Calculations on K₂CuGaAs₂ (No. 72) with r2SCAN+rVV10 yield an average volume per atom of 25.7 Å^3/atom.
With DFT (r2SCAN), we obtain for LaSc₃HfGeN₃ (No. 63) an average volume per atom of 16.4 Å^3/atom.
In experiments on BeF2 (P6222), the volume is 12.43 Å³/atom (diffraction). With r2SCAN+rVV10, we obtain for BeF₂ (No. 140) an average volume per atom of 10.9 Å^3/atom.
Calculations on W4Ga (Cmme) with DFT (r2SCAN) yield an average volume per atom of 15.9 Å^3/atom.